First-principles data

formula, space group, experiment, functional, volume [Å³/atom]
ZrFeP, "Pnma, #62", -, mBEEF, 13.6
Cs2Rb2AsI, Cm, -, r²SCAN, 56.1
Mg3ZnO4, "P4/nmm, #129", -, SevenNet-l3i5 (machine-learned potential), 9.8
hexagonal NbSi2, -, volume 14.60 Å³/atom (diffraction), PBEsol, 14.4
Ga2Al3O8, "C2/m, #12", -, MACE-MPA-0 (machine-learned potential), 10.1
TaMo6, "R-3m, #166", -, r²SCAN, 16.0
BaSrIn, "F-43m, #216", -, r²SCAN, 47.4
B10N8AsP, C222, -, SG4, 6.9